DFT results

compound	space group	system	method	result	expt.
tetragonal ScGeS	P4/nmm	-	AM05+U	density of states within about 0.2 eV of the Fermi level 0.328 states/eV per atom	-
orthorhombic LaYRu₂Co₂B₄	C222	uniaxial strain ε = -0.75% along [100]	LDA	density of states within about 0.2 eV of the Fermi level 0.292 states/eV per atom	-
orthorhombic WRuCoNi	Pmmm	+3% (001) biaxial strain, out-of-plane dimension fixed	PBEsol	density of states within about 0.2 eV of the Fermi level 0.758 states/eV per atom; mean Fermi velocity 2.660 10⁵ m/s; spin polarisation near the Fermi level -31.98 %; largest spin moment on one atom 0.627 μB; energy relative to the unstrained cell 45.19 meV/atom; mean in-plane stress, positive in tension 18.15 GPa	-
tetragonal YB₂C₂	I4/mcm	-	PBEsol	density of states within about 0.2 eV of the Fermi level 0.171 states/eV per atom; shear modulus (Hill average) 123.5 GPa; Young's modulus (Hill average) 303.0 GPa; elastic constant C11 525.5 GPa; elastic constant C12 221.3 GPa; elastic constant C13 42.09 GPa	YB2C2 (P4/mbm): shear modulus 87 GPa (polycrystal), Young's modulus 207 GPa (polycrystal)